We ran mBEEF on CdGeTeO6 (P312) (remark: doubtful: it includes the strain energy of another functional's geometry) and found that its formation energy is -1.52 eV/atom.

When PdAu2In (I-4m2) is calculated with r2SCAN meta-GGA, the lattice constant a is 4.169 Å and the lattice constant c is 8.035 Å.

We ran r2SCAN meta-GGA on the neutral V(Ag) defect (site 4 of 4) in Ag4Al7 (P1) (33-atom cell, Al-rich) and found that its formation energy is 0.62 eV.

We ran DFT-LDA on the (010) surface of Ta2W2C3Si (C2/m) (7.7 Å film) (remark: doubtful: it includes the strain energy of another functional's geometry) and found that its surface energy is 2.85 J/m2.

When the (100) surface of molybdenum diphosphide (MoP2) (Cmc21) (6.2 Å film) is calculated with r2SCAN meta-GGA, the density of states within about 0.2 eV of the Fermi level is 0.728 states/eV per atom.

We ran MS1 on MgPb2S3 (Immm) (remark: doubtful: it includes the strain energy of another functional's geometry) and found that its formation energy is -0.78 eV/atom.

We ran optPBE-vdW on the neutral Tl(P) defect in Pt5TlP (P4/mmm) (28-atom cell) and found that its density of states within about 0.4 eV of the Fermi level is 0.364 states/eV per atom.

When Ga2B3P5 (Cm) is calculated with r2SCAN meta-GGA, the onset of strong absorption (10 per μm) is 3.256 eV, the reflectance at 589 nm is 30.03 %, the refractive index at 589 nm is 3.425, the extinction coefficient at 589 nm is 0.029, the refractive index at 193 nm is 2.326 and the extinction coefficient at 193 nm is 3.444.

When NbW3S7Te (P3m1) is calculated with GFN1-xTB (tight binding), the density of states within about 0.4 eV of the Fermi level is 0.289 states/eV per atom.

We ran PET-OMat-S (machine-learned potential) on the (10-10) surface of Fe2Co3Ge (P-3m1) (10.3 Å film) and found that its surface energy is 2.11 J/m2.

When the Li(Ag) defect (next to 3 Ag, 12 Au and 1 Sr) in SrAu8Ag3 (Cm) (1 in 9) is calculated with r2SCAN meta-GGA, the lattice constant a is 9.563 Å, the lattice constant b is 5.515 Å, the lattice constant c is 9.637 Å, the mean distance from the doped site to its 16 nearest neighbours is 3.273 Å and the change in volume per atom is 0.188 %.

When the neutral Al(Sb) defect in ordered In0.5Al0.5As0.5Sb0.5 (Pmmn) (32-atom cell, from the pure elements) is calculated with rVV10 (remark: doubtful: it includes the strain energy of another functional's geometry), the formation energy is -0.12 eV.

We ran HSE06 hybrid DFT on the (100) surface of FrAuI2Cl (I4/mmm) (8.1 Å film) and found that its calculated band gap is 1.95 eV.

When a neutral H interstitial in Ga2AlN3 (P-4m2) (48-atom cell, from the pure elements) is calculated with HSE06 hybrid DFT (remark: doubtful: it includes the strain energy of another functional's geometry), the formation energy is 3.55 eV.

We ran HSE06 hybrid DFT on the (001) surface of Bi5Se8 (F-43m) (17.9 Å film) and found that its density of states within about 0.2 eV of the Fermi level is 0.319 states/eV per atom.

We ran HSE06 hybrid DFT on the (001) surface of Au5Zn2Al2 (C2/m) (10.4 Å film) and found that its work function is 4.47 eV.

We ran MS-PBEl on the (001) surface of W2Cr (Cmcm) (4.3 Å film) and found that its density of states within about 0.2 eV of the Fermi level is 1.076 states/eV per atom.

When the (100) surface of ordered Mg0.5Zn0.5O (Pmmn) (9.0 Å film) is calculated with rigid-ion Morse (force field), the surface energy is 1.98 J/m2.

We ran HSE06 hybrid DFT on L12 Pt3Sn and found that its density of states within about 0.4 eV of the Fermi level is 0.241 states/eV per atom.

We ran HISS on the (11-20) surface of Na2ScO6I (R-3) (8.2 Å film) and found that its calculated band gap is 2.86 eV.

We ran SevenNet-l3i5 (machine-learned potential) on the neutral V(O) defect (site 2 of 4) in ordered Mg0.75Cd0.125Zn0.125O (C2/m) (32-atom cell, from the pure elements) and found that its formation energy is 4.51 eV.

We ran HSE06 hybrid DFT on the Lu(Ti) defect in TiCoSi (P31m) (1 in 9) and found that its substitution energy is 1.04 eV.

When the Hf(Sc) defect in Sc2PdAu (P4/mmm) (1 in 16) is calculated with SOGGA11, the density of states within about 0.4 eV of the Fermi level is 0.721 states/eV per atom.

We ran r2SCAN-L on copper cadmium tin selenide (Cu2CdSnSe4) (Fmm2) and found that its volume is 24.9 Å³/atom. Experiment gives Cu2CdSnSe4 (I-42m) a volume of 24.26 Å³/atom (diffraction).